{"compound": "NaW3O9", "space_group": "P6/mmm", "method": "r2SCAN", "density of states within about 0.4 eV of the Fermi level [states/eV per atom]": 0.133}
{"compound": "ZrCuPb", "space_group": "P63/mmc, no. 194", "method": "PW91", "calculated band gap [eV]": 0.00}
{"compound": "Pt3SSe5", "space_group": "P3m1", "system": "-1.5% uniaxial strain along [11-20]", "method": "r2SCAN+rVV10", "density of states within about 0.2 eV of the Fermi level [states/eV per atom]": 0.169}
{"compound": "InVC2", "space_group": "P63mc, no. 186", "method": "PET-OMat-S+D3(BJ) (machine-learned potential)", "volume [Å³ per atom]": 13.8}
{"compound": "BiTaC2", "space_group": "P3m1, no. 156", "method": "PBE+D3(BJ)", "lattice constant a [Å]": 3.588, "lattice constant c [Å]": 18.68, "density [g/cm³]": 9.900, "mean distance to the nearest neighbour [Å]": 2.171}
{"compound": "LiIrAu", "space_group": "Imma, no. 74", "method": "PBEsol", "lattice constant a [Å]": 4.874, "lattice constant c [Å]": 7.783, "density [g/cm³]": 12.76, "mean distance to the nearest neighbour [Å]": 2.677, "shortest distance from Ir to its first shell of neighbours [Å]": 2.437, "longest distance from Ir to its first shell of neighbours [Å]": 2.668}
{"compound": "ordered Hf0.6Zr0.4N", "space_group": "Immm, no. 71", "method": "PW91", "density of states within about 0.2 eV of the Fermi level [states/eV per atom]": 0.307}
{"compound": "LuOs2Si2", "space_group": "I4/mmm, no. 139", "method": "PBEsol", "calculated band gap [eV]": 0.00}
{"compound": "CsLaTi2S6", "space_group": "P-6m2", "system": "at 1.5 GPa", "method": "PBEsol", "change in volume [%]": -2.427}
{"compound": "ordered Ta0.5Nb0.5W", "space_group": "Pm, no. 6", "method": "PET-OMat-S (machine-learned potential)", "energy relative to the P2/m order [meV/atom]": -0.091}
{"compound": "Mg5In", "space_group": "P-62m, no. 189", "system": "-1.5% uniaxial strain along [0001]", "method": "SCAN", "remark": "doubtful", "density of states within about 0.2 eV of the Fermi level [states/eV per atom]": 0.408}
{"compound": "AlTaC2", "space_group": "P4/mmm, no. 123", "method": "PBEsol", "elastic constant C13 [GPa]": 137.6, "elastic constant C33 [GPa]": 485.6, "elastic constant C44 [GPa]": 164.6, "Poisson's ratio (Hill average)": 0.230, "longitudinal speed of sound in a polycrystal [km/s]": 7.412, "transverse speed of sound in a polycrystal [km/s]": 4.388}
{"compound": "CaMnCo4O8", "space_group": "F-43m", "method": "PBE+U", "largest spin moment on one atom [μB]": 4.520}
{"compound": "Pb7S4Se3", "space_group": "R3m, no. 160", "method": "PBE", "remark": "doubtful", "mean electron mass [electron masses]": 0.14}
{"compound": "HfSn2S5Se", "system": "sheet, +1.2% biaxial strain in its plane", "method": "PET-OMat-S (machine-learned potential)", "energy relative to the unstrained cell [meV/atom]": 2.778, "mean in-plane stress, positive in tension [N/m]": 0.909}
{"compound": "kesterite Cu2ZnSnSe4", "space_group": "I-4", "system": "-1.5% biaxial strain in the (001) plane", "method": "SevenNet-0 (machine-learned potential)", "volume [Å³ per atom]": 23.7, "measured": "unstrained Cu2ZnSnSe4 (I-42m): volume 22.93 Å³/atom (diffraction)"}
{"compound": "Al2PAs", "space_group": "P3m1", "method": "LDA", "elastic constant C13 [GPa]": 43.81, "elastic constant C33 [GPa]": 159.8, "elastic constant C44 [GPa]": 38.85, "Poisson's ratio (Hill average)": 0.273, "Vickers hardness (empirical estimate) [GPa]": 6.674, "longitudinal speed of sound in a polycrystal [km/s]": 6.712}
{"compound": "ordered Mg0.25Cd0.25Zn0.5S", "space_group": "P3m1, no. 156", "method": "HSE06@PBE", "calculated band gap [eV]": 2.90}
{"compound": "Lu4ScGaAl2O12", "space_group": "R3, no. 146", "system": "-1.2% uniaxial strain along [1-100]", "method": "SevenNet-0 (machine-learned potential)", "energy relative to the unstrained cell [meV/atom]": 1.137, "uniaxial stress, positive in tension [GPa]": -2.593}
{"compound": "wurtzite cadmium(II) selenide", "system": "+3% uniaxial strain along [11-20]", "method": "LDA", "remark": "without LO-TO splitting", "top optical phonon [cm⁻¹]": 191}
{"compound": "Si2CN4", "space_group": "Aea2, no. 41", "system": "-2.4% biaxial strain in the (001) plane", "method": "PBEsol", "lattice constant a [Å]": 5.376, "lattice constant b [Å]": 13.67, "lattice constant c [Å]": 4.883, "density [g/cm³]": 2.299, "mean distance to the nearest neighbour [Å]": 1.492, "shortest distance from Si to its first shell of neighbours [Å]": 1.688, "measured": "Si2CN4 (Aea2): a = 5.44, b = 13.58, c = 4.81 Å (powder, diffraction, on the paper's own axes)"}
{"compound": "wurtzite GaAs", "space_group": "P63mc", "method": "PET-MAD-S 1.6 (machine-learned potential)", "remark": "without LO-TO splitting", "top optical phonon [cm⁻¹]": 260, "measured": "GaAs (P63mc): highest zone-centre phonon 267 cm⁻¹ (nanostructure, Raman scattering at room temperature)"}
{"compound": "HfO2 (hafnium dioxide)", "space_group": "P3121, no. 152", "method": "PBE", "volume [Å³ per atom]": 24.5, "measured": "HfO2 (P21/c): volume 11.53 Å³/atom (diffraction)"}
{"compound": "PdNi2", "space_group": "Immm, no. 71", "method": "SevenNet-l3i5 (machine-learned potential)", "volume [Å³ per atom]": 12.5}
{"compound": "Pb2MgS2Se", "space_group": "P3m1", "method": "PET-MAD-S 1.6 (machine-learned potential)", "lowest optical phonon at the zone centre (negative if imaginary) [cm⁻¹]": 44.15}
{"compound": "AgTaO3 (silver tantalate)", "space_group": "R-3c, no. 167", "system": "-0.75% uniaxial strain along [0001]", "method": "PBEsol", "volume [Å³ per atom]": 11.9, "measured": "unstrained AgTaO3 (R3c): volume 12.10 Å³/atom (diffraction)"}
{"compound": "RuCoIr2Si8", "space_group": "P2/m, no. 10", "system": "on the lattice of RuCoNi2Si8", "method": "LDA", "density of states within about 0.4 eV of the Fermi level [states/eV per atom]": 0.357}
{"compound": "AgMnSi", "space_group": "F-43m", "method": "PBE", "density [g/cm³]": 5.847, "mean distance to the nearest neighbour [Å]": 2.602, "lattice constant a [Å]": 6.008, "mean distance from the Ag site to its 8 nearest neighbours [Å]": 2.602}
{"compound": "Hf3Zr2C5", "space_group": "C2/m", "system": "-1.6% uniaxial strain along [001]", "method": "WC", "calculated band gap [eV]": 0.00}
{"compound": "σ-nickel diphosphate", "system": "+1% biaxial strain in the (001) plane", "method": "PBE+U", "remark": "not the ground state", "largest spin moment on one atom [μB]": 1.753}
{"compound": "RuCoSi2", "space_group": "P21", "method": "PBEsol", "shortest distance from Co to its first shell of neighbours [Å]": 2.305, "longest distance from Co to its first shell of neighbours [Å]": 2.839}
{"compound": "MnSb2FeO6", "space_group": "C2/c", "method": "r2SCAN", "largest spin moment on one atom [μB]": 4.070}